hexagonal Hf3Rh2PdAl3 [P-62m, hexagonal], -1% biaxial strain in the (0001) plane / DFT-r2SCAN / cell parameter a 7.059 Å / c lattice constant 3.509 Å / volumetric mass density 10.19 g/cc / average nearest-neighbor distance 2.635 Å / minimum distance from Pd to its nearest neighbors 2.529 Å / maximum distance from Pd to its first-shell neighbors 2.529 Å
orthorhombic Y2SiGe [Amm2, orthorhombic] / DFT-PBEsol / density of states within about 0.2 eV of the Fermi energy 0.493 states/eV per atom / mean carrier speed at the Fermi energy 4.527 10⁵ m/s / G_H 64.29 GPa / VRH Young's modulus 156.5 GPa / Poisson's ratio from the Hill-averaged bulk and shear moduli 0.217 / longitudinal sound speed in the polycrystalline material 5.754 km s⁻¹
hexagonal Ti2SiC [P63/mmc, hexagonal] / vdW-DF3-opt1 / E_f -0.89 eV atom⁻¹
NbW4Mo [C2/m] / MACE-MPA-0 (machine-learned potential) / E_f -0.05 eV atom⁻¹
rock-salt cadmium sulphide [Fm-3m, cubic], at 7.5 GPa / DFT-r2SCAN / average volume per atom 18.9 Å³/atom; vs measured: CdS (F-43m) at ambient pressure: volume = 24.81 Å³/atom (diffraction)
trigonal CaInVF6 [P312, trigonal], +1% uniaxial strain along [0001] / DFT-HSE06 / calculated E_g 3.43 eV
rhombohedral Ba3FeRuO8 [R3m, rhombohedral] / DFT-PBEsol / average volume per atom 15.6 Å³/atom
monoclinic NbW2S3Te3 [Cm, monoclinic], +1.2% biaxial strain in the (100) plane / DFT-r2SCAN / calculated E_g 0.00 eV